Calculated properties

formula	symmetry	theory	remark	result	lab value
Ga<sub>2</sub>Sn<sub>2</sub>S<sub>5</sub>	Pna2<sub>1</sub>, No. 33	r2SCAN	-	lattice constant a 12.554 Å; lattice constant b 6.328 Å; lattice constant c 10.973 Å	a = 12.41, b = 6.22, c = 10.88 Å (diffraction, on the paper's own axes)
cubic SrTiO3	Pm-3m	LDA	the highest polar mode's	TO phonon at Γ 556 cm⁻¹	-
cubic Laves phase ZrMo<sub>2</sub>	-	revPBE	-	bulk modulus 183 GPa	bulk modulus 200.4 GPa (longitudinal and transverse sound velocities)
LiMgPO4	Pnma	HSE06	of the electrons alone, at long wavelengths	refractive index 1.59; birefringence 0.0177	-
BaMgF<sub>4</sub>	Cmc2<sub>1</sub>, No. 36	r2SCAN+D4	-	static permittivity 10.4	BaMgF4 (Cmc21): static permittivity 10 (film)
CuSCN	Pbca, No. 61	HSE06+D3	-	calculated least direct gap 3.79 eV	CuSCN (rhombohedral beta-CuSCN, R3m): smallest direct gap 3.84 eV (film, UV-vis absorption)
sphalerite-type CdSe	-	r2SCANh	-	volume 28.7 Å³/atom	CdSe (P63mc): volume 28.05 Å³/atom (diffraction)
zinc-blende CdS	F-43m	r2SCAN+D3	-	volume 25.0 Å³/atom	volume 24.81 Å³/atom (diffraction)
rock-salt SrTe	-	OFR2	-	energy of formation -1.87 eV/atom	-
HgCl	I4/mmm	PBE	without LO-TO splitting	top optical phonon 273 cm-1	highest zone-centre phonon 275 cm⁻¹ (Raman scattering)
orthorhombic YFeO<sub>3</sub>	-	HSEsol	-	lattice constant a 5.545 Å; lattice constant b 7.537 Å; lattice constant c 5.230 Å	a = 5.588, b = 7.595, c = 5.274 Å (diffraction, on the paper's own axes)
MnB<sub>4</sub>	P2<sub>1</sub>/c, No. 14	r2SCAN0	-	bulk modulus 287 GPa	bulk modulus 254 GPa (monoclinic, Peierls-distorted, synchrotron powder X-ray diffraction in diamond anvil cell)
Zn<sub>2</sub>Mo<sub>3</sub>O<sub>8</sub>	P6<sub>3</sub>mc, No. 186	r2SCAN+D4	-	volume 10.9 Å³/atom	volume 11.06 Å³/atom (293 K, diffraction)
GdScS<sub>3</sub>	Pnma, No. 62	B3LYP	-	spin moment of Gd 6.98 μB	-
cochromite (CoCr<sub>2</sub>O<sub>4</sub>)	-	LDA	-	spin moment of Co 2.01 μB; spin moment of Cr 2.08 μB	-
chalcopyrite AgInS2	I-42d	PBE	-	volume 25.2 Å³/atom	volume 24.16 Å³/atom (diffraction)